K₂Ca₂BiAs (space group No. 99), ε_biax = +1.5% in the (001) plane, all other strains zero by r2SCAN+D3(BJ)-ATM => mean electronic relative permittivity 5.777, long-wavelength refractive index (mean over directions) 2.404
Li₂SrSiO₄ (space group No. 121) by AM05 (remark: doubtful: it includes the strain energy of another functional's geometry) => formation energy -2.6 eV/atom
BeCdSn₂SbAs₃ (space group No. 8), biaxially strained by -2.4% in the (001) plane by DFT (PBEsol) (remark: without LO-TO splitting) => highest zone-center phonon frequency 506 cm-1
Mg2PbHgTe4 (space group P3m1) by DFT-LDA => volume 35 Å³/atom
VIr (space group No. 11), lattice fixed to that of NbIr by DFT-LDA => density of states within about 0.2 eV of the Fermi level 1.074 states/eV per atom, mean Fermi velocity 2.861 10⁵ m/s
D022 VNi3 (space group I4/mmm), +0.75% biaxial strain in the (001) plane by MEAM (force field) => volume 12 Å³/atom; vs experiment: unstrained VNi3 (I4/mmm): volume = 11.31 Å³/atom (diffraction)
Ta3NbAl4 (space group Pm) by DFT (PBEsol) => density of states within about 0.2 eV of the Fermi level 0.497 states/eV per atom
IrPSe (space group No. 198) by PET-OMat-S (machine-learned potential) => volume 17 Å³/atom
LuTaSe₄ (space group No. 13), -1% uniaxial strain parallel to [010] by r2SCAN meta-GGA => volume 24 Å³/atom
CaAg₂In (space group No. 225), at a pressure of 6 GPa by HSE06 hybrid DFT => calculated band gap 0.0 eV
TiMo₂Al₉ (space group No. 69) by PET-OMAD-S (machine-learned potential) => formation energy -0.3 eV/atom
Ti₆GaSb (space group No. 200) by DFT (PBEsol) (remark: doubtful) => phonon-limited resistivity at 300 K 104 μΩ cm